Measurements on BaBiSe3 (orthorhombic BaBiSe3 type, P212121) find a band gap of 0.9 eV (powder, 300 K, diffuse reflectance). BaBiSe3 (P-1) was studied in HSE06 hybrid DFT, where its computed maximum gap around the Fermi energy equals 1.449 eV and its computed energy gap between occupied and unoccupied states equals 1.449 eV.